Computed values

[BEEF-vdW] LiAgGa2Se4 (I-42m) (remark: doubtful: the result may have an error that comes from the set-up or the analysis; without LO-TO splitting): ω_max(Γ) = 333 cm^-1
[r2SCAN] BaRhSbO6 (P312) (remark: without LO-TO splitting): ω_max(Γ) = 654 cm^-1
[HSE06] GaN, shear strain of +4.5% between the [1-100] and [11-20] directions (remark: without LO-TO splitting): ω_max(Γ) = 708 cm^-1; vs experiment: unstrained GaN (P63mc): highest zone-centre phonon = 692 cm⁻¹ (300 K, inelastic x-ray scattering)
[r²SCAN+D3(BJ)-ATM] CaSnO3 (Cmcm), +2% uniaxial strain along [100], other dimensions held (remark: without LO-TO splitting): ω_max(Γ) = 693 cm^-1
[PBEsol] KSnS3 (P-1), -4.5% biaxial strain parallel to (001) (remark: without LO-TO splitting): ω_max(Γ) = 469 cm^-1
[HSE06] Sr2CrNbO6 (C2/m), at 2 GPa (remark: not the ground state; without LO-TO splitting): ω_max(Γ) = 868 cm^-1
[r2SCAN] ZnS (P3m1), +3.6% shear strain between [0001] and [1-100] (remark: without LO-TO splitting): ω_max(Γ) = 341 cm^-1; vs experiment: unstrained ZnS (F-43m): highest zone-centre phonon = 277 cm⁻¹ (Raman scattering at room temperature)
[PBEsol] Cu2CdSnSe3Te (Cm) (remark: without LO-TO splitting): ω_max(Γ) = 217 cm^-1
[PET-OMAD-S (machine-learned potential)] B5P4Sb (Imm2) (remark: without LO-TO splitting): ω_max(Γ) = 785 cm^-1
[r2SCAN] MgPb2HgTe4 (P2/m) (remark: without LO-TO splitting): ω_max(Γ) = 174 cm^-1
[rev-vdW-DF2] Sr2RuGa (R3m), at 4.5 GPa (remark: without LO-TO splitting): ω_max(Γ) = 256 cm^-1
[r2SCAN] SrGa2Te4 (Cccm) (remark: without LO-TO splitting): ω_max(Γ) = 237 cm^-1
[PET-OMat-S (machine-learned potential)] CrB-type ScSi, at 5 GPa (remark: without LO-TO splitting): ω_max(Γ) = 408 cm^-1
[CHGNet 0.3.0 (machine-learned potential)] B2 RhAl (Pm-3m), -1% biaxial strain in the (110) plane (remark: without LO-TO splitting): ω_max(Γ) = 189 cm^-1
[r2SCAN] Cu2CdGeS2Te2 (Fmm2) (remark: without LO-TO splitting): ω_max(Γ) = 312 cm^-1
[PET-OMat-S (machine-learned potential)] Ta3NbW2Ru2 (Pmm2) (remark: without LO-TO splitting): ω_max(Γ) = 238 cm^-1
[PBEsol] VNi2Al3 (P4/mmm) (remark: without LO-TO splitting): ω_max(Γ) = 358 cm^-1
[PET-OMAD-S (machine-learned potential)] zinc-blende AlAs (F-43m) (remark: without LO-TO splitting): ω_max(Γ) = 350 cm^-1; vs experiment: highest zone-centre phonon = 363 cm⁻¹ (zinc blende, Raman)
[HISS] MnRu2As (Fm-3m) (remark: without LO-TO splitting): ω_max(Γ) = 286 cm^-1
[PBEsol] TiZr2Zn3 (P4/mmm) (remark: without LO-TO splitting): ω_max(Γ) = 234 cm^-1
[PET-MAD-S 1.6+D3(BJ) (machine-learned potential)] CdMg6S7 (R3m) (remark: without LO-TO splitting): ω_max(Γ) = 426 cm^-1
[MACE-MPA-0 (machine-learned potential)] ZrCo2Sb2 (I4/mmm) (remark: doubtful: it relaxed to a cell whose proportions differ from the given one's by over 8%; without LO-TO splitting): ω_max(Γ) = 242 cm^-1
[HSE06] Au2SnSb (R-3m), -0.75% biaxial strain parallel to (11-20) (remark: without LO-TO splitting): ω_max(Γ) = 123 cm^-1
[MACE-MPA-0 (machine-learned potential)] Li4Sr3SnPbN6 (Cm) (remark: without LO-TO splitting): ω_max(Γ) = 632 cm^-1